crystal & symmetry & case & theory & remark & result & experiment \\
\hline
zinc-blende gallium nitride & - & - & GFN1-xTB (tight binding) & - & cell volume per atom 12.9 Å³/atom & GaN (P63mc): volume 11.52 Å³/atom (diffraction) \\
CoCN$_2$ (cobalt carbodiimide) & P6$_3$/mmc, hexagonal & -3% equibiaxial strain in (0001) & optB86b-vdW & - & cell volume per atom 8.4 Å³/atom & - \\
Sn3Ge2 & Imm2 & at 2 GPa & AM05 & - & electronic DOS in a window of about ±0.2 eV centered on the Fermi energy 0.085 states/eV per atom & - \\
ScCo$_2$Hf & Fm-3m, cubic & - & r²SCAN & - & electronic DOS in a window of about ±0.2 eV centered on the Fermi energy 0.368 states/eV per atom; average Fermi velocity 6.042 10⁵ m/s; electron spin polarization in an energy window around E$_F$ 60.63 %; highest spin moment of any atom 1.198 μ_B & - \\
Sr$_3$As$_2$ (strontium arsenide) & P-3m1, trigonal & - & TASK & - & orientationally averaged effective hole mass (harmonic average) 0.499 m_0 & - \\
Au7Ga & Fm-3m & - & PBEsol & - & formation energy from the elements -0.05 eV per atom & - \\
Tl$_2$ZnF$_4$ & I4/mmm, tetragonal & - & PET-MAD-S 1.6 (machine-learned potential) & - & cell volume per atom 16.7 Å³/atom & - \\
2H-VS2 & P63/mmc & - & LDA & doubtful & cell volume per atom 15.8 Å³/atom & - \\
Cu$_3$Mn & R-3m, rhombohedral & - & r²SCAN & not the ground state & density 8.222 g/cc; mean nearest-neighbor separation 2.511 Å; unit cell dimension a 8.176 Å; c-axis lattice parameter 2.570 Å; average Mn-site bond length (8 nearest neighbors) 2.526 Å & - \\
SnPb5Te6 & P-31m & - & r²SCAN+rVV10 & - & cell volume per atom 34.3 Å³/atom & - \\
tetragonal lead(II) oxide & - & - & optB88-vdW & - & theoretical E$_g$ 1.37 eV & band gap 1.92 eV (α-PbO litharge, tetragonal) \\
C15 NbCr2 & Fd-3m & -1.6% uniaxial strain along [001] & AM05 & - & theoretical E$_g$ 0.00 eV & - \\
TiCo$_3$B & Pm-3m, cubic & - & HISS & - & longitudinal sound speed in the polycrystalline material 7.588 km/s; aggregate shear-wave velocity V$_S$ 4.103 km/s; Debye temperature from elastic constants 630.7 K & - \\
Ti$_3$Ni$_3$InGa$_2$ & Amm2, orthorhombic & - & PBEsol & - & formation energy from the elements -0.50 eV per atom & - \\
Pt$_4$Zn$_3$Al & I4/mmm, tetragonal & - & optPBE-vdW & - & lowest zone-center optical phonon frequency (negative if imaginary) 60.97 1/cm & - \\
SrGa$_3$Si & I4mm, tetragonal & - & HISS & without LO-TO splitting & highest Γ-point phonon frequency 342 1/cm & - \\